Formula & Space group & System & measured & Theory & Remark & Result \\
\hline
orthorhombic W3GeSi5 & Fmm2 & (0 1 0) face, 20.5-Å-thick slab & - & LDA & doubtful: it includes the strain energy of another functional's geometry & E_surf 2.76 J m-2 \\
zinc blende GaN & F-43m & (1 1 0) face, 9.7-Å-thick slab & - & GGA-PBEsol & doubtful: it includes the strain energy of another functional's geometry & E_surf 1.96 J m-2 \\
B33 ZrNi & Cmcm & - & volume = 16.65 Å³/atom (diffraction) & EAM (force field) & doubtful: it relaxed to a cell whose proportions differ from the given one's by over 8% & V/N 15.8 Å³ per atom \\
orthorhombic ordered Mg0.5Zn0.5O & Pmc2_1 & Ag incorporated on the Mg sublattice, sublattice concentration 1/8 & Mg0.5Zn0.5O (alloy): band gap = 4.5 eV (film, metastable solid solution) & r²SCAN & - & calculated widest DOS gap near the Fermi level E_F 1.688 eV; calculated HOMO-LUMO gap 0.260 eV \\